First-principles data

## NbTi2Si2C5 (P3m1)
MACE-MPA-0 (machine-learned potential) results
volume per atom: 12 Å3/atom

## PdPtB (P2/m), +1.5% equibiaxial strain in (001)
HSE results
density of states within about 0.2 eV of the Fermi energy: 0.216 states/eV per atom
E_strain: 3.220 meV per atom
mean biaxial stress (tension positive): 2.579 GPa

## Ga3AlBP5 (R3m)
GFN1-xTB (tight binding) results
minimum optical phonon frequency ω_min at the Γ point (imaginary modes negative): 55.70 cm⁻¹

## ZrMn6GaSi5 (P-6m2)
SevenNet-0 (machine-learned potential) results
minimum optical phonon frequency ω_min at the Γ point (imaginary modes negative): -49.61 cm⁻¹

## C6H12AgN2O8 (P-1), (001) biaxial strain, ε∥ = +2.4%, ε⊥ = 0
rVV10 results
density of states within about 0.4 eV of the Fermi energy: 0.097 states/eV per atom
E_strain: 1.542 meV per atom
mean biaxial stress (tension positive): 1.040 GPa

## Mg6SeS2Te3 (P31m)
MACE-MPA-0+D3(BJ) (machine-learned potential) results
volume per atom: 28 Å3/atom

## Cs2SrSnGeS4 (Cm)
r²SCAN results
electron band mass: 0.49 m0

## cubic perovskite strontium metasilicate, -1.5% equibiaxial strain in (001)
HSE results
volume per atom: 10 Å3/atom
measured: unstrained SrSiO3 (C2/c): volume = 14.87 Å³/atom (293 K, diffraction)

## MgSc2SiO6 (P-6m2)
GGA-PBEsol results
direction-averaged hole mass mh (harmonic mean): 1.628 m0

## Mg3Hg2Se5 (I-4m2)
r²SCAN results
cell length a: 4.284 Å
lattice parameter c: 30.01 Å
crystal density: 5.240 g/cm³
average nearest-neighbor distance: 2.604 Å

## SrNiSO6 (P312)
r²SCAN results
volume per atom: 11 Å3/atom

## Sc2AuGa3 (P3m1)
OFR2 results
ΔHf: -0.7 eV atom⁻¹